Computed values

Experiment gives unstrained Si3N4 (P31c) a volume of 10.49 Å³/atom (diffraction). DFT (r2SCAN) gives alpha-Si3N4 (space group P31c) (+1.5% biaxial strain in the (11-20) plane) a volume per atom of 10.7 Å^3/atom. DFT (r2SCAN) gives Cd3SnS2Te2 (space group P3m1) (at 6 GPa) a volume per atom of 28.2 Å^3/atom. Experiment gives unstrained Fe3Ge (P63/mmc) a volume of 12.21 Å³/atom (diffraction). BEEF-vdW predicts that D03 Fe3Ge (-1.2% uniaxial strain parallel to [111]) has a volume per atom of 11.8 Å^3/atom. SevenNet-0 (machine-learned potential) predicts that MgCuO2 (space group Cmme) has a volume per atom of 9.8 Å^3/atom. PET-OMAD-S (machine-learned potential) predicts that RhPt5 (space group P2/m, #10) has a volume per atom of 14.7 Å^3/atom. When unstrained IrO2 (P42/mnm) is measured, the volume is 10.68 Å³/atom (diffraction). HISS predicts that rutile IrO2 (+2% uniaxial strain parallel to [100]) has a volume per atom of 10.3 Å^3/atom. Measurements on CeO2 (Fm-3m) find a volume of 13.20 Å³/atom (diffraction). optPBE-vdW gives fluorite CeO2 a volume per atom of 13.7 Å^3/atom. Experimentally, unstrained Zr3N4 (I-43d) has a volume of 10.94 Å³/atom (diffraction). PET-OMAD-S (machine-learned potential) predicts that Zr3N4 (space group R-3m, #166) ((0001) plane strained biaxially by +1.6%) has a volume per atom of 12.2 Å^3/atom.